First-principles data

| crystal | space group | system | functional | remark | result | expt. |
|---|---|---|---|---|---|---|
| Mn2As2O7 | C2/m | spins alternating (001) planes | PBEsol | - | mean atomic volume 12.7 Å³/atom | Mn2As2O7 (C2/m): volume 12.57 Å³/atom (295 K, diffraction) |
| tetragonal Zr₂FePd | P4/mmm | spin spiral, turn angle 120° | PBEsol | doubtful | maximum atom-resolved spin moment 0.450 μB; energy relative to the FM-initialized state 69.32 meV per Fe atom | - |
| Zr4N5 | I4/m | -0.8% biaxial strain in the (001) plane | PBEsol | - | near-Fermi-level density of states (DOS, window half-width ≈ 0.2 eV) 0.183 states/eV per atom; strain-induced change in total energy 2.212 meV per atom; average in-plane normal stress (+ tensile, − compressive) -3.220 GPa | - |
| orthorhombic Hf₄InGa | Cmmm | ε_[010] = +2.4%, uniaxial | PET-OMat-S (machine-learned potential) | - | strain-induced change in total energy 1.939 meV per atom; tension-positive uniaxial stress 1.130 GPa | - |
| Kr | P63/mmc | - | DD-RSH-CAM | - | calculated lowest direct bandgap 12.58 eV | Kr (Fm-3m): band gap 11.6 eV (exciton series limit in absorption and reflection) |
| Cu2CdSiS3Se | Cm | - | PBEsol+SOC | - | calculated bandgap 0.81 eV | - |
| RbAgSiCl6 | P312 | at 4 GPa | DD-r2SCANH | - | calculated bandgap 5.85 eV | - |
| Mn2Cu9Sb | P4/mmm | - | PBEsol | - | formation energy 0.13 eV per atom | - |